* Ir₄BeB₂P (I4/mcm, tetragonal), (1 0 2) surface plane: PBEsol E_vac − E_F 5.22 eV
* lithium iridate (C2/c, monoclinic), (1 0 1) surface plane: the study of adsorption in HSE06+D4 (starting from r2SCAN's structures) HSE06-D4 adsorption energy of CO -2.27 eV
* MnSn₃O₈ (P2₁/c, monoclinic): r2SCAN+rVV10 magnetization M 0.00 μB/atom
* SrZnAsH (P4/nmm): r2SCAN magnetization M 0.00 μB/atom
* YThSi₂ (Pmma, orthorhombic), (1 0 0) surface plane: r2SCAN E_vac − E_F 2.92 eV
* MgCr₂Pt₉ (Cmmm, orthorhombic): r2SCAN shear modulus 94 GPa, elastic modulus 248 GPa
* Ca10(CO3)(PO4)6 (P1), (100) surface: r2SCAN specific surface energy 0.73 J/m2
* Zn₇Be₂₄GeTe₃₂ (P-43m, cubic): HSEsol magnetization M 0.00 μB/atom
* rhombohedral perovskite lanthanum aluminate, (12-32) surface plane: r2SCAN specific surface energy 1.57 J/m2
* TbNi₃GaB (P6/mmm, hexagonal): r2SCAN heat of formation -0.58 eV per atom
* xifengite (Fe₅Si₃): r2SCAN heat of formation -0.24 eV per atom [measured: formation enthalpy -245 kJ/mol (298 K)]
* Li₇Ti₁₆N₂₄ (Cmmm, orthorhombic): r2SCAN heat of formation -1.57 eV per atom
* Ba₄ZnO (Cmcm, orthorhombic), (0 1 0) surface plane: r2SCAN E_vac − E_F 2.41 eV
* WNiPt (Ama2, orthorhombic): r2SCAN magnetization M 0.00 μB/atom
* LiGeO₂F (C2/m, monoclinic): r2SCAN+rVV10 crystallographic density D_x 4.38 g/cm3, ΔE vs. competing phases 85 meV per atom, cohesion energy 4.79 eV per atom
* Na₇O₂(PO₄) (P2₁, monoclinic): r2SCAN magnetization M 0.00 μB/atom
* NbB₃O₇ (Cmm2, orthorhombic): HSE06 calculated smallest valence-to-conduction band separation at the same k-point 4.34 eV, calculated electronic band gap E_g with SOC included 4.26 eV
* (N₂O)(SO₂F₂)₃ (P1, triclinic): r2SCAN+rVV10 shear modulus 6 GPa, elastic modulus 15 GPa
* Ca4Ni3O10 (C2/m): r2SCAN magnetization M 0.00 μB/atom
* Rb₂VSe₃ (C2/m, monoclinic), (0 1 0) surface plane: r2SCAN+rVV10 specific surface energy 0.26 J/m2
* Mn₅O₈ (R-3m, rhombohedral), (0001) surface plane: r2SCAN r2SCAN molecular adsorption energy of H₂O -0.91 eV
* LiAl₇O₂N₆ (P2/m, monoclinic): r2SCAN crystallographic density D_x 3.10 g/cm3, ΔE vs. competing phases 31 meV per atom, cohesion energy 5.76 eV per atom
* Ta₈W₁₁SnBi (P4mm, tetragonal): r2SCAN volume 17.8 Å^3/atom
* CaLa5Si12ON21 (P1): HSE06 volume 12.4 Å^3/atom
* Ba₇Ti₈O₂₄ (Pm-3m, cubic), (2 1 1) surface plane: r2SCAN+rVV10 specific surface energy 1.17 J/m2
* MgPH (C2): HSE06 calculated electronic band gap 2.86 eV
* Zr₃PbB₅ (P-3m1, trigonal): r2SCAN volume 12.9 Å^3/atom
* Ga₈Sb₃Se₈ (P-3, trigonal): r2SCAN+D4 magnetization M 0.00 μB/atom
* Cs₆TlPb₅Br₁₈ (P-1, triclinic): r2SCAN+rVV10 volume 39.0 Å^3/atom
* Ag3SbSe2S2 (C2): r2SCAN+rVV10 bulk elastic modulus 39 GPa
* boron nitride (R3m, rhombohedral): r2SCAN+rVV10 shear modulus 406 GPa, elastic modulus 907 GPa [measured: BN (hexagonal, P63/mmc): Young's modulus 33.9 GPa (ceramic, 297 K, hot-pressed, 97% BN, perpendicular to molding pressure); BN (zincblende, F-43m): shear modulus 410 GPa (ceramic, resonance ultrasound spectroscopy with micromechanics correction)]
* MgPt3 (R-3m): r2SCAN heat of formation -0.43 eV per atom [measured: MgPt3 (Pm-3m): formation enthalpy -178 kJ/mol (powder, 298 K, solution calorimetry in tin)]